Calculated properties

At the PET-MAD-S 1.6 (machine-learned potential) level, GaAlBAs3 (Imm2) shows a Voigt–Reuss–Hill shear modulus of 56.26 GPa, an E_VRH of 137.2 GPa, a Voigt-Reuss-Hill Poisson ratio ν_VRH of 0.220, an estimated Vickers hardness (empirical correlation) of 8.496 GPa, a longitudinal wave speed c_L in a polycrystal of 5.776 km s⁻¹ and an isotropic aggregate V_S of 3.463 km s⁻¹.
At the r2SCAN+D3(BJ) level, BaSrCa2O2Te2 (P3m1) shows a formation energy of -2.31 eV atom⁻¹.
According to PBEsol+U, NiSnF6 (R-3) (at 2.5 GPa) has a largest local magnetic moment (spin contribution) of 1.793 Bohr magnetons.
At the r²SCAN level, V3Mo2 (R-3m) (-2.25% uniaxial strain along [0001]) shows a DOS near E_F (about ±0.2 eV) of 0.955 states/eV per atom, a strain energy per atom of 3.258 meV atom⁻¹ and a uniaxial normal stress (compression negative) of -2.477 GPa.
According to HSE06, ordered Al0.25Ga0.75P0.5As0.5 (P3m1) (at 4 GPa) has a theoretical lowest direct band-gap energy E_dir of 1.782 eV.
At the HSE06 level, MgCrBr6 (R-3) shows a V/N of 26.2 A^3/atom.
At the HSE06+D3(BJ) level, Hf2PtS5Se (P3m1) shows a theoretical lowest direct band-gap energy E_dir of 1.924 eV.
According to r2SCAN+D3(BJ), WZ InP has a theoretical lowest direct band-gap energy E_dir of 1.178 eV. In the lab, InP (P63mc) shows a band gap of 1.42 eV (nanostructure, 300 K, photoluminescence).
At the optB86b-vdW level, ordered Mg0.25Cd0.5Zn0.25O (R3m) (remark: doubtful: the gap is so narrow that the bands may be inverted) shows a direction-averaged hole mass m_h (harmonic mean) of 0.332 m_e.
According to LDA, Cu3AlS4 (I-42m) (+2.25% uniaxial strain along [001], other dimensions held) has a DOS near E_F (about ±0.2 eV) of 0.696 states/eV per atom.
At the HSE06+BSE level, La2O3 (R-3c) shows a RI at 589 nm (incl. excitons) of 2.144. As measured, La2O3 (P-3m1) has a refractive index of 2.03 (at 589 nm, only one index listed).
At the LDA level, CsAgSe (P4/nmm) shows a V/N of 27.7 A^3/atom.
According to PET-OMat-S (machine-learned potential), AlB5P5As (Pm) (-1% uniaxial strain along [010]) has a V/N of 13.4 A^3/atom.
According to PBEsol, Na3In2GaO6 (P-31m) has a theoretical band gap of 2.16 eV.
According to r2SCAN+D4, ordered CsSbS0.5Te1.5 (P1) has a one-third of the trace of the high-frequency dielectric tensor of 5.892 and a directionally averaged long-wavelength refractive index of 2.427.
At the r²SCAN level, Ca2O2Br2Cl (Cm) shows a Cl–neighbour distance averaged over the 3 closest atoms of 2.795 angstrom and a Br–neighbour distance averaged over the 3 closest atoms of 3.018 angstrom.